Simulation summary

Crystal & Space group & Case & Theory & Remark & Result & measured \\
\hline
Ti$_{3}$Mn$_{3}$Ir$_{2}$RhSn$_{3}$ & Imm2 & - & HSE06 & - & ΔH$_{f}$ -0.3 eV/atom & - \\
Mn2GeS4 & I-42m & on the lattice of Mn2GeSe4 & PBEsol+U & - & magnetic moment 0.0 μB/atom & - \\
LaCoCd$_{5}$ & P4/mmm & - & PBEsol+SOC & - & magnetic moment 0.2 μB/atom & - \\
Cd4SSe3 & Pmn21 & at 6 GPa & GGA-PBEsol & - & cell volume per atom 25 A^3/atom & - \\
Al2SSe2 & Cc & - & r²SCAN & - & ΔH$_{f}$ -1.1 eV/atom & - \\
RuRhGa$_{2}$ & P4/mmm & - & GGA-PBEsol & - & cell volume per atom 13 A^3/atom & - \\
wurtzite BeO & P63mc & at 2 GPa & GGA-PBEsol & - & cell volume per atom 7 A^3/atom & BeO (P63mc) at ambient pressure: volume 6.90 Å³/atom (diffraction) \\
Ga$_{4}$P$_{2}$AsSb & P3m1 & -2% uniaxial strain parallel to [1$\bar{1}$00] & SG4 & - & elastic strain energy 2.602 meV per atom; uniaxial stress (tension positive) -2.006 GPa & - \\
AlInGa2N2As2 & Pm & - & HISS & - & cell volume per atom 17 A^3/atom & - \\
WMoGeSi$_{3}$ & P4/mmm & - & GGA-PBEsol & - & bulk modulus K 215 GPa & - \\
Ge$_{3}$Si$_{6}$C & Cm & +3% uniaxial strain parallel to [001] & HISS & - & theoretical electronic band gap 0.8 eV & - \\
TaPt$_{2}$ & Cmcm & -1.5% uniaxial strain parallel to [100] & MACE-MPA-0 (machine-learned potential) & - & lowest zone-center optical phonon frequency (negative if imaginary) 56.43 cm-1 & - \\
HfRhPtZn & I$\bar{4}$m2 & - & r²SCAN & - & ΔH$_{f}$ -0.9 eV/atom & - \\
cristobalite-type AlPO4 & I-4 & -3% biaxial strain in the (001) plane, other dimensions held & HSE06 & - & mean NN distance 1.555 Å; shortest P nearest-neighbour distance 1.519 Å; longest P bond length in the first coordination shell 1.519 Å & - \\
AuGeTe$_{4}$ & C2/m & - & MACE-MPA-0 (machine-learned potential) & - & Hill-averaged shear modulus G$_{H}$ 14.21 GPa; E$_{Hill}$ 36.31 GPa; Hill-averaged Poisson ratio 0.278; longitudinal sound velocity v$_{l}$ (polycrystalline) 2.456 km s⁻¹; aggregate shear-wave velocity V$_{S}$ 1.363 km s⁻¹; θ$_{D}$ from elastic constants 148.5 K & - \\
3R-LaCuO$_{2}$ & - & +2% uniaxial strain parallel to [11$\bar{2}$0] & HSE06 & - & lowest zone-center optical phonon frequency (negative if imaginary) 113.0 cm-1 & - \\
Fr$_{2}$LuAgBr$_{6}$ & Fm$\bar{3}$m & -1.5% uniaxial strain parallel to [110] & GGA-PBEsol & - & cell volume per atom 34 A^3/atom & - \\
Ga$_{6}$AlP$_{5}$As$_{2}$ & R3m & - & LDA & doubtful: it includes the strain energy of another functional's geometry & ΔH$_{f}$ -0.4 eV/atom & - \\
HfIrAs & F$\bar{4}$3m & constrained to the TiIrAs lattice & r²SCAN & - & theoretical minimum direct band gap 0.596 eV & - \\
Y$_{2}$CuTe & R3m & - & GGA-PBEsol & - & lowest zone-center optical phonon frequency (negative if imaginary) 109.6 cm-1; e-ph resistivity at 300 K (I ∥ ab) 93.99 uOhm cm; e-ph resistivity at 300 K (I ∥ c) 83.72 uOhm cm; electron-phonon coupling constant λ 0.650; electronic mean free path ℓ at 300 K 2.421 nm & - \\
CrNi$_{2}$ & P6$_{3}$/mmc & - & LDA & doubtful & magnetic moment 0.0 μB/atom & - \\
Ca$_{2}$Mg$_{2}$AsS$_{2}$Cl & Imm2 & - & GGA-PBEsol & - & theoretical electronic band gap 1.7 eV & - \\
MgZn$_{2}$O$_{3}$ & P3m1 & +4.5% biaxial strain in (0001), no Poisson relaxation & r²SCAN & - & elastic strain energy 45.60 meV per atom; average in-plane stress (tensile positive) 12.59 GPa & - \\
ZrIrCoAl & F-43m & +2.4% biaxial strain in the (001) plane & HSE06 & - & lowest zone-center optical phonon frequency (negative if imaginary) 148.4 cm-1 & - \\